DFT results

## CaLa2Se4 (Fd-3m)
PET-MAD-S 1.6 (machine-learned potential) results
ΔHf: -2.21 eV/atom

## Ba6InGaO10 (I-42m), +3% biaxial strain parallel to (001), zero out-of-plane strain
rev-vdW-DF2 results
calculated energy band gap: 0.00 eV

## YTaN2O (Fmm2)
DFT (PBEsol) results
remark: without LO-TO splitting
highest Γ-point phonon frequency: 939 cm⁻¹

## Zn3V2O8 (P-1)
PBE0 results
calculated smallest valence-to-conduction band gap at the same k-point: 5.234 eV
experiment: Zn3V2O8 (Cmce): band gap = 2.96 eV (powder, UV-vis absorption edge with integrating sphere)

## Ti2Mn3Fe (R-3m), at the lattice parameters of Sc2Mn3Fe
r2SCAN meta-GGA results
remark: doubtful
net spin moment: 0.93 μ_B/atom

## AlInO2Cl2 (Pmm2)
SevenNet-l3i5+D3(BJ) (machine-learned potential) results
ΔHf: -1.89 eV/atom

## AlVO4 (Fd-3m)
evGW@r2SCAN results
calculated smallest valence-to-conduction band gap at the same k-point: 6.374 eV

## Ba3Sr5Ge16 (Pm)
vdW-DF-C09 results
remark: doubtful: the cells may differ in a second way, such as a distortion that only some of them made, so their differences needn't come from the stated change
calculated smallest valence-to-conduction band gap at the same k-point: 0.611 eV

## TaWCo6 (P4/mmm)
DFT (PBEsol) results
calculated energy band gap: 0.00 eV

## AgCdVSO3 (P1)
DFT (PBEsol) results
average volume per atom: 17.3 A^3/atom

## RbTlHfF6 (P312)
DFT (PBEsol) results
bulk modulus B0: 16 GPa

## W6B3C (Amm2)
r2SCAN meta-GGA results
density ρ: 16.67 g cm⁻³
average nearest-neighbor distance: 2.287 angstrom
cell parameter a: 3.095 angstrom
b lattice parameter: 8.431 angstrom
lattice parameter c: 8.760 angstrom
mean first-shell distance ⟨R⟩ for the W site: 2.497 angstrom

## TiPtHg (P4/nmm), +1.2% shear, axes [100] and [001]
HSE06 hybrid DFT results
density of electronic states g(E) within roughly 0.2 eV on either side of the Fermi level: 0.492 states/eV per atom
ΔE vs. the undeformed cell: 0.297 meV atom⁻¹
shear stress: 0.440 GPa

## L12 Pt3Al, +1.6% equibiaxial strain in (110)
DFT-LDA results
remark: without LO-TO splitting
highest Γ-point phonon frequency: 237 cm⁻¹

## SnB2TiO6 (R-3), +1.6% biaxial strain in the (11-20) plane
DFT-LDA results
calculated smallest valence-to-conduction band gap at the same k-point: 2.182 eV

## Ba2Ca6Zn3Ag (I4mm)
HISS results
density of electronic states g(E) within roughly 0.4 eV on either side of the Fermi level: 0.719 states/eV per atom
excess enthalpy over a mechanical mixture of P4mm BaCa3Zn2 and P4mm BaCa3Ag2: -0.141 meV atom⁻¹

## RbAlPH (P63mc)
PET-OMAD-S (machine-learned potential) results
average volume per atom: 21.3 A^3/atom

## Zr4N (Pm-3m)
WC results
average volume per atom: 18.4 A^3/atom

## Ti6CN5 (P-31m)
r2SCAN meta-GGA results
ΔHf: -1.66 eV/atom

## Al2NP (Pmc21), -3% biaxial strain parallel to (010), zero out-of-plane strain
ωB97X results
calculated smallest valence-to-conduction band gap at the same k-point: 6.397 eV

## CdHg3STe3 (Amm2)
AM05 results
G_VRH: 12.76 GPa
Hill-averaged Young's modulus: 34.71 GPa
Poisson's ratio (Hill): 0.360
polycrystalline longitudinal elastic wave velocity vl: 2.878 km s⁻¹
isotropic aggregate VS: 1.345 km s⁻¹
elastic Debye temperature θD: 140.2 K

## AuInI4 (I-4)
MACE-MPA-0 (machine-learned potential) results
elastic stiffness c44: 1.13 GPa
Poisson's ratio (Hill): 0.329
polycrystalline longitudinal elastic wave velocity vl: 0.941 km s⁻¹
isotropic aggregate VS: 0.475 km s⁻¹
elastic Debye temperature θD: 44.04 K

## Rb2Li2TeSe (Imma)
PET-OMat-S (machine-learned potential) results
G_VRH: 11.52 GPa
Hill-averaged Young's modulus: 28.47 GPa
highest Gamma-point phonon wavenumber of the calculated cell: 322.6 cm⁻¹
excess enthalpy over a mechanical mixture of P4/nmm RbLiTe and P4/nmm RbLiSe: 9.340 meV atom⁻¹
Poisson's ratio (Hill): 0.236
polycrystalline longitudinal elastic wave velocity vl: 3.053 km s⁻¹

## Cd3Hg3S2Se4 (P1)
Stillinger-Weber (force field) results
G_VRH: 26.87 GPa
Hill-averaged Young's modulus: 69.49 GPa
highest Gamma-point phonon wavenumber of the calculated cell: 352.2 cm⁻¹
excess enthalpy over a mechanical mixture of Cc Cd3SSe2 and Cc Hg3SSe2: 1.445 meV atom⁻¹
Poisson's ratio (Hill): 0.293
polycrystalline longitudinal elastic wave velocity vl: 3.679 km s⁻¹

## W3N2 (R-3c)
r2SCAN meta-GGA results
ΔHf: -0.04 eV/atom

## P2O5 (Fdd2)
MACE-MPA-0+D3(BJ) (machine-learned potential) results
ΔHf: -2.16 eV/atom
experiment: formation enthalpy = -3096 kJ/mol for P4O10 (orthorhombic, 298 K)

## V2CSn MAX phase
PET-OMat-S (machine-learned potential) results
G_VRH: 74.33 GPa
Hill-averaged Young's modulus: 188.8 GPa
elastic stiffness c11: 238.3 GPa
elastic stiffness c12: 69.17 GPa
elastic stiffness c13: 102.5 GPa
elastic stiffness c33: 208.6 GPa

## InScCu2O2Te2 (P4mm), at 5 GPa
DFT (PBEsol) results
remark: without LO-TO splitting
highest Γ-point phonon frequency: 525 cm⁻¹

## BaCaAuAs (F-43m)
mTASK results
effective mass of electrons: 0.19 m_e

## Lu4N2TeSSe (Cm)
DFT (PBEsol) results
average volume per atom: 21.1 A^3/atom

## SrGeBr6 (Fm-3m)
BEEF-vdW results
Poisson's ratio (Hill): 0.358

## MgHfNi2 (Immm)
r2SCAN meta-GGA results
density of electronic states g(E) within roughly 0.4 eV on either side of the Fermi level: 0.653 states/eV per atom
highest Gamma-point phonon wavenumber of the calculated cell: 305.7 cm⁻¹